1. L12 PdCu3 [Pm-3m], -1% biaxial strain in the (111) plane: WC cell volume per atom 12.2 A^3/atom [lab value: unstrained PdCu3 (Pm-3m): volume = 12.56 Å³/atom (diffraction)]